We ran PBEsol+D3(BJ) on a ZnSiN$_{2}$(11-20) slab in R3m, #160 (6.2 Å thick film) and found that its E$_{vac}$ − E$_{VBM}$ is 5.68 eV.

We ran PBEsol on a CuPt-ordered In$_{0.5}$Ga$_{0.5}$Sb(11-20) slab (6.7 Å thick film) and found that its electron affinity is 4.61 eV.

We ran PBEsol on Sb at the Mg position (next to 1 S and 3 Se) in Mg3SSeTe in P3m1 (substituted fraction x = 1/12) and found that its energy of substitution is 3.67 eV.

When a neutral C interstitial ($\mathrm{C_{i}}$) in HfNi$_{5}$ in F-43m, #216 (Ni-rich environment, 24 atoms per supercell) is calculated with PBEsol, the formation enthalpy is 1.06 eV.

We ran PBE on Ga$_{3}$PAs$_{2}$ in Cm, #8 and found that its formation energy is -0.36 eV per atom.

When a Li$_{2}$O(111) slab in Fm-3m, #225 (16.0 Å thick film) is calculated with revPBE (remark: doubtful: it includes the strain energy of another functional's geometry), the surface energy σ is 0.41 J/m2.

We ran PBEsol on PdNiSi$_{2}$ in Pmn2$_{1}$, #31 and found that its volume per atom is 13.3 A^3/atom.

We ran PBE on a film, in (111) orientation, of NiTi$_{2}$ (around 10 angstroms thick, outermost titanium swapped out for molybdenum) and found that its theoretical energy band gap is 0.00 eV.

When CoCu in P-6m2, #187 is calculated with MEAM (force field) (remark: without LO-TO splitting), the top zone-centre optical mode is 230 1/cm.

We ran PBEsol on S at the N position (site 2 of 4) in CN4Nb4W in P3m1 (substituted fraction x = 1/16) and found that its mean density of states in a window of roughly ±0.4 eV centred on E$_{F}$ is 0.255 states/eV per atom.

Measurements on bulk PdCu3 (Fm-3m) find a band gap of 0 eV (a metal, no gap). When a Cu3Au-type PdCu$_{3}$(111) slab (6.4 Å thick film) is calculated with PBE, the theoretical energy band gap is 0.00 eV.

When a Co$_{4}$HfZrSi$_{4}$(010) slab in C2/m, #12 (7.4 Å thick film) is calculated with PBEsol, the electron work function is 4.61 eV.

We ran r2SCAN on a MgCd$_{4}$Se$_{2}$Te$_{3}$(100) slab in I-4m2, #119 (4.5 Å thick film) and found that its electron affinity is 3.34 eV.

Experimentally, ZnO (P63mc) has a volume of 11.90 Å³/atom (293 K, diffraction). When wurtzite ZnO in P63mc is calculated with rigid-ion Morse (force field), the volume per atom is 11.6 A^3/atom.

When the (110) surface of rock-salt ScN in Fm-3m (9.6 Å film) is calculated with PBE, the surface energy σ is 2.60 J/m2.

When Al at the Zn position ($\mathrm{Al_{Zn}}$) (site 1 of 2) in ordered Mg$_{0.5}$Zn$_{0.5}$Te in R3m, #160 (substitution level 1/8) is calculated with vdW-DF2 (remark: doubtful: it includes the strain energy of another functional's geometry), the energy of substitution is 0.56 eV.